Simulation summary

cubic Ba2O6SbYb [Fm-3m, No. 225] / the Hubbard-I limit (on PBEsol, with multiplets scaled to measurement) / ΔCT (occupied bands → 4f states) 3.9 eV / lanthanide valence in the Hubbard-I approximation 3